Computed values

[GGA-PBE] Bi2FeAlO6 in R3, +3% uniaxial strain along [0001]: magnetic moment per atom = 0.50 Bohr magnetons per atom
[PBE0@PBE] tetragonal SrHfO₃: calculated direct gap Eg,dir = 6.603 eV [lab value: SrHfO3 (Pnma): band gap = 6.1 eV (film, spectroscopic ellipsometry)]
[GGA-PBEsol] A15 V₃Au: volume per atom = 13.9 A^3/atom [lab value: V3Au (Pm-3m): volume = 15.57 Å³/atom (diffraction)]
[GGA-PBEsol] La2Ge in P63/mmc: volume per atom = 27.0 A^3/atom
[rVV10] Mo₃CrS₄Se₄ in P3m1, uniaxial [112̄0] strain of -0.8%: average lateral strain = 0.178 %
[PBE+D3(BJ)] ScInSiS in P3m1: volume per atom = 23.9 A^3/atom
[PBE+U] Cd₂CoReO₆ in P2₁/c: magnetic moment per atom = 0.20 Bohr magnetons per atom
[MACE-MPA-0 (machine-learned potential)] Sr2NbTiO6 in P4/mmm, at 2 GPa: volume per atom = 12.8 A^3/atom
[GGA-PBE] NbWO₄ in Cmmm, +1.6% (001) biaxial strain: volume per atom = 11.9 A^3/atom
[r²SCAN] InGaNSb in R3m, uniaxial [0001] strain of -2.4% (remark: doubtful): avg. Fermi velocity vF = 5.022 10⁵ m/s
[GW (G0W0@PBE)] ordered Si₀.₅Ge₀.₅ in R3m: calculated direct gap Eg,dir = 0.893 eV
[r²SCAN] Hf₂Zr₃Ti₃Si₈ in Pmm2: DOS within ~0.4 eV of EF = 0.465 states/eV per atom
[MACE-MPA-0 (machine-learned potential)] SnO in Fm3̄m (remark: doubtful: it includes the strain energy of another functional's geometry): energy per atom referenced to the Cmce structure = 366.2 meV atom⁻¹
[PET-MAD-S 1.6+D3(BJ) (machine-learned potential)] K2Ca2Cl5Br in Cmmm: G_Hill = 6.95 GPa, VRH-averaged elastic modulus E = 19.10 GPa, Poisson's ratio (Hill) = 0.374, longitudinal wave velocity of the polycrystalline aggregate = 3.949 km s⁻¹, polycrystalline transverse sound velocity = 1.774 km s⁻¹, θD from elastic constants = 189.2 K
[GGA-PBEsol] SrLaGaO₄ in I4mm: calculated density = 6.493 g cm⁻³, mean nearest-neighbour (NN) spacing = 2.104 angstrom, lattice parameter along the a axis = 3.841 angstrom, c-axis length = 12.49 angstrom, mean distance d_avg of the 6 nearest atoms from the Ga site = 1.981 angstrom [lab value: SrLaGaO4 (K2NiF4 type, I4/mmm): density = 6.388 g/cm³]
[GGA-PBEsol] NiCu in Pm3̄m, at p = 12 GPa: magnetic moment per atom = 0.08 Bohr magnetons per atom
[GGA-PBEsol] TiTaAl₂ in Pmmm, at p = 3 GPa: lattice parameter along the a axis = 2.796 angstrom, unit-cell parameter b = 4.039 angstrom, c-axis length = 5.567 angstrom, calculated density = 7.469 g cm⁻³, mean nearest-neighbour (NN) spacing = 2.771 angstrom, minimum first-shell distance around Al = 2.758 angstrom
[rev-vdW-DF2] Li₄Tl₂CSe in R3̄m: DOS within ~0.2 eV of EF = 0.255 states/eV per atom
[revPBE] MnPt₂Al in Fm3̄m: DOS within ~0.2 eV of EF = 0.484 states/eV per atom, avg. Fermi velocity vF = 6.676 10⁵ m/s, electron spin polarization in an energy window around EF = -16.09 %, maximum local spin moment = 3.694 μB
[GGA-PBE] BP, ultrathin sheet (remark: without LO-TO splitting): maximum zone-center phonon frequency (no LO-TO splitting) = 956 cm⁻¹
[rVV10] NbWSe₄ in P6̄m2, uniaxial [11̄00] strain of -1.5%: volume per atom = 21.9 A^3/atom
[PET-OMAD-S (machine-learned potential)] Sn₂ZnSe₃ in P3̄m1: volume per atom = 23.4 A^3/atom
[SevenNet-0 (machine-learned potential)] Sr₂HfTiO₆ in P4mm (remark: without LO-TO splitting): maximum zone-center phonon frequency (no LO-TO splitting) = 752 cm⁻¹
[PBE+D3(BJ)] ordered AlSe₀.₇₅S₀.₂₅ in P3m1: lowest optical phonon frequency at Γ (imaginary shown as negative) = 21.52 cm⁻¹, mean electronic dielectric constant ε∞ = 6.552